[DFT (PBE)] La4Al3O10 (I4/mmm, no. 139): net magnetization = 0.00 μ_B/atom
[r2SCAN+rVV10] Bi2Te (P-3m1, no. 164): density = 8.63 g/cc, energy relative to competing phases = 5 meV per atom, E_coh per atom = 2.68 eV/atom, density of states at the Fermi energy = 0.04 per eV per atom
[r2SCAN+rVV10] Lu2O2Se (P-3m1, no. 164): net magnetization = 0.00 μ_B/atom
[DFT (r2SCAN)] Co3Au3Zn2Ga4 (P4/mmm, no. 123): theoretical E_g = 0.00 eV
[DFT (r2SCAN)] Gd4Mg2Pd3 (Cmmm, no. 65): formation energy = -0.59 eV/atom
[DFT (r2SCAN)] VMo (Cmmm, no. 65): formation energy = -0.10 eV/atom
[DFT (r2SCAN)] AgVF6 (R-3, no. 148): net magnetization = 0.00 μ_B/atom
[r2SCAN+U fit to orders, Monte Carlo] Rh2O3(II)-type Cr2O3, transition: Néel: T_N from exchange constants fitted to spin-configuration energies = 103 K; vs experiment: Cr2O3 (R-3c): Néel temperature 310 K (approximate, transition poorly defined)
[an independent-particle absorption spectrum (r2SCAN+rVV10, shifted to HSE06's gap)] Cs2CdI4 (C222_1, no. 20), gap: HSE06, wavelength: 589, thickness: 500: theoretical absorption onset offset E_onset − E_g = 0.03 eV, spread in the absorption edge across light polarizations = 0.17 eV, optical absorption coefficient α at 589 nm = 0.00 per μm, theoretical maximum solar cell efficiency for a film 500 nm thick = 0.0 %, RI at 589 nm = 1.91, birefringence at a wavelength of 589 nm = 0.015
[DFT (r2SCAN)] tetragonal Mo5Si3 (I4/mcm, no. 140): density = 8.24 g/cc, energy relative to competing phases = -27 meV per atom, E_coh per atom = 5.67 eV/atom, density of states at the Fermi energy = 0.50 per eV per atom; vs experiment: density 8.24 g/cm³ (tetragonal)
[HSE06+D3] NbBr5 (P-1): formation energy = -0.90 eV/atom; vs experiment: NbBr5 (monoclinic): formation enthalpy -556 kJ/mol, or -0.96 eV/atom (298 K)
[DFT (r2SCAN)] VMo2N3 (P6_3/mmc, no. 194): largest site-resolved magnetic moment = 1.14 Bohr magnetons, μ_0M = 0.00 T, abs(P(E_F)) = 0.0 %, min(E_non-FM) − E_FM = -91 meV per magnetic atom
[hybrid DFT (HSE06)] KCaP (F-43m, no. 216): theoretical E_g = 2.29 eV
[r2SCAN+D4] Ge(PO4)(OH) (Cc): formation energy = -1.97 eV/atom
[r2SCAN+rVV10] Rb2Zn3Ga3As6 (R32, no. 155): mean atomic volume = 24.4 Å³/atom
[DFT (PBE)] Be2BO2N (R3m, no. 160): mean atomic volume = 6.6 Å³/atom
[PBEsol+DMFT at 600 K, paramagnetic] Li3GeVO5 (C2/m, no. 12), double counting: following, kelvin: 600: DMFT-calculated electronic gap of the paramagnet = 0.6 eV, maximum single-axis long-lived local moment of the paramagnetic phase from DMFT = 1.9 Bohr magnetons, largest equal-time local moment ⟨m_z²⟩^(1/2) from dynamical mean-field theory (DMFT) = 2.13 Bohr magnetons
[DFT (PBE)] MgAu6Ga2 (P-62m, no. 189): bulk modulus K = 106 GPa
[r2SCAN+U] NiCr2O4 (I4_1/amd, no. 141): net magnetization = 0.14 μ_B/atom; vs experiment: saturation moment per atom 0.04286 μB (distorted spinel, powder, magnetization)
[DFT (r2SCAN)] Li5CoO4 (C2, no. 5): net magnetization = 0.00 μ_B/atom
[DFT (r2SCAN)] HgMo6Se6S2 (R-3, no. 148): largest site-resolved magnetic moment = 0.16 Bohr magnetons, μ_0M = 0.07 T, abs(P(E_F)) = 6 %, min(E_non-FM) − E_FM = 4.7 meV per magnetic atom
[DFT (PBE)] RbTaF6 (Cmcm, no. 63): mean atomic volume = 30.9 Å³/atom
[r2SCAN+U] CoSi2O5 (Cccm, no. 66): density = 1.97 g/cc, energy relative to competing phases = 68 meV per atom
[r2SCAN+rVV10] CsPb2InO6 (Cmcm, no. 63): density = 6.20 g/cc, energy relative to competing phases = 28 meV per atom, E_coh per atom = 4.03 eV/atom
[r2SCAN+rVV10] Na3SbTe4 (P-43m): formation energy = -0.52 eV/atom
[DFT (PBE)] Sc2TaPt5 (P4/mmm, no. 123): formation energy = -0.92 eV/atom
[r2SCAN+U] MnTcO3 (P-1): theoretical E_g = 1.35 eV
[DFT (r2SCAN)] ScMgGa (Cmcm, no. 63): density = 3.60 g/cc, energy relative to competing phases = 86 meV per atom, E_coh per atom = 3.25 eV/atom, density of states at the Fermi energy = 0.65 per eV per atom
[r2SCAN+U] Be2CrF6 (I4/m, no. 87): mean atomic volume = 14.4 Å³/atom
[DFT (r2SCAN)] Th2W2Fe15 (R-3m, no. 166): density = 10.12 g/cc, energy relative to competing phases = 63 meV per atom, E_coh per atom = 5.08 eV/atom, density of states at the Fermi energy = 0.75 per eV per atom
[DFT (r2SCAN)] Fe2Co4AlAs (P4/mmm): net magnetization = 1.50 μ_B/atom
[DFT (PBEsol)] Pb2ReO5 (Ibam, no. 72): net magnetization = 0.00 μ_B/atom